{"formula": "B2 ErZn", "sg": "Pm-3m", "case": "+2% uniaxial strain along [110]", "xc": "PBE", "computed electronic band gap [eV]": 0.00}
{"formula": "Hf3Cu4As2", "sg": "No. 189", "xc": "PET-OMAD-S (machine-learned potential)", "wavenumber of the lowest-lying optical phonon at the Brillouin zone centre (negative if imaginary) [cm⁻¹]": 82.35}
{"formula": "CoPt3GeSi3", "sg": "No. 6", "case": "+1.5% uniaxial deformation along [100], cell otherwise fixed", "xc": "PBE", "DOS within ~0.2 eV of E_F [states/eV per atom]": 0.308, "strain energy [meV per atom]": 2.737, "uniaxial stress (tension positive) [GPa]": 3.894}
{"formula": "ZrVP", "sg": "No. 62", "case": "biaxial ε_∥ = -1.5%, (100) plane", "xc": "r²SCAN", "lattice parameter a [Å]": 6.684, "lattice parameter b [Å]": 3.463, "unit-cell edge length c [Å]": 7.777, "density ρ [g/cc]": 6.389, "mean nearest-neighbor separation [Å]": 2.496, "minimum first-shell distance around V [Å]": 2.415, "measured": "ZrVP (Pnma): a = 6.602, b = 3.538, c = 7.908 Å (diffraction, on the paper's own axes)"}